LaZnB5O10 (P21/c): theory against experiment

### Volume
| source | value | notes |
|---|---|---|
| experiment | 9.43 Å³/atom | 295 K, diffraction |
| DFT (r2SCAN) | 9.36 Å³/atom | calculated |